DFT results

- Sm2Ti2O7 (Fd-3m): r²SCAN shear modulus 107 GPa, Young's modulus 274 GPa, Poisson ratio 0.27, density 6.31 g/cm³, hydrostatic bulk modulus 202 GPa, universal anisotropy index 0.00 [measured: bulk modulus = 185.4 GPa (pyrochlore, single crystal, single-crystal high-pressure XRD)]
- rhombohedral Li5Au5Ge2 (R-3m): r²SCAN wavelength (dip in reflectance) 440 nm, reflectance (dip in reflectance) 45 %
- monoclinic Ba4SrU3O12 (C2): r2SCAN+U electrons per atom (filled shells, O 2p) 4.9, band centre from the valence band top (filled shells, O 2p) -4.37 eV
- triclinic C9H10ClFO2S (P-1): r2SCAN+rVV10 computed band gap 4.0 eV
- orthorhombic LaAgAs2 (Pbcm): r²SCAN electrons per atom (filled shells, La 5d) 2.0, electrons per atom (filled shells, La 4f) 0.2, band centre from the Fermi level (filled shells, La 4f) -1.56 eV, electrons per atom (filled shells, Ag 4d) 9.8, band centre from the Fermi level (filled shells, Ag 4d) -4.63 eV, electrons per atom (filled shells, As 4s) 1.6
- tetragonal CrRuGa (I4mm): r²SCAN absorption of a small sphere in water (400 to 700 nm) 9.7 μm²/μm³, absorption of a small sphere in water (700 to 1350 nm) 3.7 μm²/μm³
- cubic NiRhPtSn (F-43m): r²SCAN mean Bader charge (Ni) 0.26 e, mean Bader charge (Rh) -0.42 e, mean Bader charge (Pt) -0.83 e, mean Bader charge (Sn) 0.99 e
- Sc3Pd2Cu (P-3m1): r²SCAN volume 18 Å³/atom
- tetragonal Cs3MnCl6 (I4/mmm): r2SCAN+U+rVV10 hole mass (in the ab plane) 26 m_e, hole mass (along c) 0.70 m_e
- rhombohedral LaNi4ZnGa2 (R-3m): r²SCAN interband ε2 (0.5 eV) 89, interband ε2 (0.75 eV) 52, interband ε2 (1 eV) 41, interband ε2 (1.25 eV) 32, interband ε2 (1.5 eV) 21, interband ε2 (2 eV) 16
- tetragonal tungsten bronze Ba3ZrNb4O15: r²SCAN electron effective mass 1.30 m_e
- triclinic C8H16Cl2CuHg2N8 (P-1): r2SCAN+rVV10 elastic constant (C24) -0.1 GPa, elastic constant (C25) -0.8 GPa, elastic constant (C26) 2.0 GPa, elastic constant (C34) 0.2 GPa, elastic constant (C35) -2.0 GPa, elastic constant (C36) 1.7 GPa
- monoclinic SrAl2Br8 (P2/c): r2SCAN+rVV10 quadrupole coupling size (Al) 1.69 MHz, highest NQR line (Al) 0.500 MHz
- tetragonal ordered Zr0.5Ti0.5Bi2 (I422): r2SCAN+rVV10 mean Bader basin volume (Zr) 16.5 Å³, mean Bader basin volume (Ti) 13.5 Å³, mean Bader basin volume (Bi) 30.2 Å³
- orpiment (As2S3): GW (G0W0@r2SCAN) computed least direct gap 3.23 eV, quasiparticle weight at valence top 0.75, quasiparticle weight at conduction bottom 0.78, computed band gap with spin-orbit coupling 2.99 eV, computed least direct gap with spin-orbit coupling 3.22 eV [measured: band gap = 2.5 eV (monoclinic); As2S3 (phase not stated): smallest direct gap = 2.9 eV (single crystal, 10 K, strong direct-transition edge, optical absorption)]
- orthorhombic HfTi2P (Cmcm): r²SCAN (remark: metallic, and in good metals electrons carry most of the heat) electronic thermal conductivity by Wiedemann Franz at 300 K 18 W/(m K), bulk over shear modulus 1.75, longitudinal sound speed 5.91 km/s, transverse sound speed 3.36 km/s, mean sound speed 3.74 km/s, Debye temperature 437 K, minimum lattice thermal conductivity 1.1 W/(m K)